wurtzite ZnS, at the r²SCAN equilibrium geometry by PBE0 → computed Eg (direct) 4.11 eV; vs expt.: band gap 3.87 eV
Nb3Br8 (space group R-3m) by HSE06+D3 (remark: in its own antiferromagnetic order) → net spin moment 0.00 μB per atom
La2O6S (space group C2/c) by r²SCAN+D4 → cell volume per atom 13.6 Å³ per atom
K2S (space group Fm-3m), on the r2SCAN+rVV10 structure by QSGW → computed energy band gap 5.43 eV
powellite (MoCaO4) by DFT (r2SCAN) → highest Γ-point phonon frequency including LO-TO splitting 917 cm⁻¹
C16 NiZr2 by DFT-PBEsol → B0 130 GPa; vs expt.: bulk modulus 119 GPa (CuAl2 (C16) type, extrapolated to 0 K)
H3PO4 (space group P21/c) by optB88-vdW → cell volume per atom 9.8 Å³ per atom; vs expt.: volume 9.80 Å³/atom (293 K, diffraction)
antifluorite Rb2O by r²SCAN+D4 → cell volume per atom 25.4 Å³ per atom; vs expt.: volume 25.52 Å³/atom (diffraction)
D022 Al3Ta by DFT (LDA) → a-axis length 3.796 Å, cell length c 8.440 Å; vs expt.: a = 3.842, c = 8.553 Å (diffraction)
BaHgSe2 (barium mercury selenide) (space group Pmc21) by hybrid DFT (HSE06) → a-axis length 4.392 Å, cell length b 15.072 Å, cell length c 7.683 Å; vs expt.: a = 4.358, b = 14.881, c = 7.59 Å (153 K, diffraction, on the paper's own axes)
GaP (gallium phosphide) by DFT-PBEsol → sound velocity, longitudinal 6.12 km s⁻¹, shear sound velocity 3.58 km s⁻¹, Debye temperature 431 K; vs expt.: longitudinal speed of sound 6.32 km/s (298 K), transverse speed of sound 3.75 km/s, Debye temperature 446 K (sphalerite)
TiN (titanium nitride) by rVV10 → formation energy -1.77 eV per atom; vs expt.: formation enthalpy -338.1 kJ/mol (cubic, 298 K)
YB6 (space group Pm-3m) by vdW-DF-cx → cell volume per atom 9.8 Å³ per atom
rhombohedral CrBr3 by SCAN → net spin moment 0.75 μB per atom; vs expt.: saturation moment per atom 0.7725 μB (SQUID magnetometry)
Ni2SiO4 (space group Fd-3m) by DFT (r2SCAN) → spin moment of nickel 1.65 Bohr magnetons; vs expt.: Ni2SiO4 (Pnma): ordered moment 2.08 μB (for Ni, the larger of two sites' moments, at 2 K, by neutron diffraction, on a powder)
CeS (cerium sulfide) (space group Fm-3m) by BEEF-vdW, with its ensemble's spread → formation energy -2.10 eV per atom; vs expt.: formation enthalpy -459.4 kJ/mol, or -2.381 eV/atom (298 K)